Q: What does DFT-PBE give for a two-dimensional structure of CoNiO4 (uniaxially strained by +2% along a shortest lattice vector, transverse dimensions unchanged)?
A: The magnetic moment is 0.17 Bohr magnetons per atom.

Task: estimate the DFT-PBE result for rock-salt AlAs (Fm-3m).
Answer: volume 18.7 A^3/atom
In experiments on AlAs (F-43m), the volume is 22.67 Å³/atom (diffraction).

Task: estimate the DFT-PBE result for AlBN2 (P3m1) (under uniaxial strain of +1.2% in the [0001] direction) (remark: without LO-TO splitting).
Answer: highest phonon wavenumber at q = 0 (without LO–TO splitting) 988 cm⁻¹

Task: estimate the DFT (r2SCAN) result for HfMoSi4 (Cmme).
Answer: volume 14.7 A^3/atom